Calculated properties

Calculations on Ir2Si [P63/mmc] (at 20 GPa) with rSCAN yield an average volume per atom of 12.9 Å3/atom.

Calculations on HfGeO4 [I41/a, no. 88] with PET-OMat-S (machine-learned potential) yield an average volume per atom of 10.5 Å3/atom. In experiments on it, the volume is 10.34 Å³/atom (diffraction).

Calculations on MgMnOSe [Pm, no. 6] with PET-OMat-S (machine-learned potential) yield an average volume per atom of 15.7 Å3/atom.

Calculations on GaAlPSb [R3m] with MACE-MPA-0 (machine-learned potential) yield an average volume per atom of 24.8 Å3/atom.

With r²SCAN, we obtain for TaNb2N3 [Cm, no. 8] an average volume per atom of 10.8 Å3/atom.

With GGA-PBE, we obtain for Zr7P4O8 [P-1, no. 2] an average volume per atom of 16.3 Å3/atom.

With LDA, we obtain for AgCuAl3 [Cm, no. 8] (+1.6% uniaxial strain along [100]) an average volume per atom of 14.8 Å3/atom.

Calculations on S [P3221, no. 154] (-0.75% biaxial strain in the (0001) plane) with rev-vdW-DF2 yield an average volume per atom of 23.1 Å3/atom. In the lab, unstrained S (Fddd) shows a volume of 25.76 Å³/atom (298 K, diffraction).